Within PET-OMAD-S (machine-learned potential), CoPSe (P213) is found to have a V/N of 14.0 Å3/atom. Within r2SCAN, Sr3NiBi2O9 (P-3m1) is found to have a V/N of 13.8 Å3/atom. Within PBEsol, Co$_5$NiSi$_6$ (C2/m) is found to have a V/N of 10.5 Å3/atom. Within optB88-vdW, BaBiF$_6$ (R$\bar{3}$m) (at 4 GPa) is found to have a V/N of 15.6 Å3/atom. Within PET-OMat-S+D3(BJ) (machine-learned potential), Rb$_2$LaSbTe$_3$S (Pm) is found to have a V/N of 36.0 Å3/atom. ordered Hf$_{0.5}$Zr$_{0.5}$SiC$_2$ (P3m1) (+1.5% biaxial strain in the (0001) plane) was studied in PBEsol, where its V/N equals 13.3 Å3/atom. ordered HgS$_{0.25}$Se$_{0.5}$Te$_{0.25}$ (R3m) (-1.5% biaxial strain in the (10-10) plane) was studied in SevenNet-0 (machine-learned potential), where its V/N equals 31.0 Å3/atom. Within PBEsol, Pd$_4$Au$_2$Ag$_3$ (C2/m) is found to have a V/N of 15.7 Å3/atom. Ti$_3$O (R32) (at 8 GPa) was studied in PBEsol, where its V/N equals 12.7 Å3/atom. In the lab, Ti3O (P-31c) at ambient pressure shows a volume of 13.72 Å³/atom (diffraction). Ba$_3$HfTiMnO$_9$ (P3m1) was studied in r2SCAN, where its V/N equals 12.9 Å3/atom. Within MACE-MPA-0 (machine-learned potential), CaAuAs (P$\bar{6}$m2) (+1.2% uniaxial strain along [1-100]) is found to have a V/N of 23.1 Å3/atom. Within r2SCAN, Hf$_3$NbRh$_{12}$ (Im$\bar{3}$m) is found to have a V/N of 14.8 Å3/atom. Within PET-OMat-S (machine-learned potential), Ti2Pt3Ni3 (Pmmm) (+1% uniaxial strain along [010]) is found to have a V/N of 13.6 Å3/atom. ordered Cs$_{0.5}$K$_{0.5}$HBr$_2$ (I422) was studied in PBEsol, where its V/N equals 30.9 Å3/atom. Sr2Pt4AgSb3 (P-4m2) was studied in OFR2, where its V/N equals 22.4 Å3/atom. ordered Mo$_{0.75}$W$_{0.25}$S$_2$ (Imm2) was studied in r2SCAN+D3(BJ), where its V/N equals 17.9 Å3/atom. Sc4AlSiNO8 (P21/c) was studied in MACE-MPA-0 (machine-learned potential), where its V/N equals 11.7 Å3/atom. Within PET-MAD-S 1.6 (machine-learned potential), Sr4As2ClBr (P-1) (at 6 GPa) is found to have a V/N of 27.6 Å3/atom. RhPtAgAl (F$\bar{4}$3m) (at 15 GPa) was studied in r2SCAN, where its V/N equals 14.1 Å3/atom. DyFe₈Cd₃ (R3m, No. 160) was studied in PBE, where its V/N equals 15.0 Å3/atom. Within PET-OMAD-S (machine-learned potential), hexagonal La₃CuSnSe₇ (P6₃) ((0001) in-plane biaxial strain of +1%) is found to have a V/N of 26.2 Å3/atom. Within r2SCAN, ordered CdSnS$_{0.5}$Te$_{1.5}$ (Pmmm) is found to have a V/N of 28.2 Å3/atom. Within PET-OMat-S (machine-learned potential), Hf$_2$Ni$_6$B (Fm$\bar{3}$m) is found to have a V/N of 12.3 Å3/atom. Within PBEsol, RuCoIr$_6$ (P4/mmm) is found to have a V/N of 13.5 Å3/atom.